Calculated properties

crystal	symmetry	method	result	lab value
WTa$_3$S$_3$Se$_5$	Pm	PBE+D3(BJ)	average volume per atom 20 Å³ per atom	-
CaLa$_4$HgSe$_8$	I$\bar{4}$	PET-OMat-S (machine-learned potential)	formation enthalpy -1.7 eV atom⁻¹	-
cadmium chloride	R$\bar{3}$m	PBE+D3	computed band gap E$_g$ 3.4 eV	band gap 6.4 eV (single crystal, near-normal-incidence reflectance)
Al4In7GaN12	P3m1	r²SCAN	computed min. direct gap 0.842 eV	-